DFT results

[DFT (PBE)] SiC (P63/mmc) (remark: doubtful): ΔE relative to Cm = 61.07 meV per atom
[HSE06@PBE] Pb₃SeTe₂ (P-3m1, No. 164), external pressure of 3 GPa: calculated direct band gap = 0.835 eV
[r2SCAN meta-GGA] ZB indium phosphide: V/N = 25.8 A^3/atom; vs measured: volume = 25.03 Å³/atom (diffraction)
[DFT-LDA] ordered CsCl₀.₇₅Br₀.₂₅ (Pmmm, No. 47): effective mass of electrons = 0.50 m₀
[DFT (PBE)] Al₃BP₂As₂ (Pmm2, No. 25): transverse elastic wave velocity in the polycrystal = 3.971 km s⁻¹, Debye temperature ΘD from the average sound velocity = 486.3 K, harmonic average of the effective mass of holes over crystal directions = 0.293 m₀
[DFT (PBE)] Cu₃HgC (Pm-3m, No. 221) (remark: without LO-TO splitting): highest-frequency Γ mode without LO–TO splitting = 549 cm-1
[MS2] SnGeTi₂O₈ (Pmmm, No. 47), under uniaxial strain of +1.6% in the [001] direction, other dimensions fixed (remark: doubtful: it includes the strain energy of another functional's geometry): total energy per atom referenced to zero strain = 2.042 meV per atom
[WC] cubic cadmium fluoride: effective mass of electrons = 0.37 m₀; vs measured: electron mass = 0.4 m_e
[DFT (PBEsol)] ordered Ga₀.₅Al₀.₅P (P-4m2, No. 115), -1.6% (100) biaxial strain: lowest optical phonon frequency at Γ (imaginary shown as negative) = 111.7 cm-1
[MACE-MPA-0 (machine-learned potential)] Ga₅AlP₆ (Cm, No. 8): V/N = 21.0 A^3/atom
[DFT (PBE)] In2Ga2SeTe3 (Fmm2), +2.4% biaxial strain in the (001) plane, other dimensions held: total energy per atom referenced to zero strain = 5.642 meV per atom, mean in-plane stress σ∥ (positive = tensile) = 1.236 GPa
[rigid-ion Morse (force field)] Sr₂CaO₃ (P-3m1, No. 164), -2.4% (0001) biaxial strain (remark: without LO-TO splitting): highest-frequency Γ mode without LO–TO splitting = 527 cm-1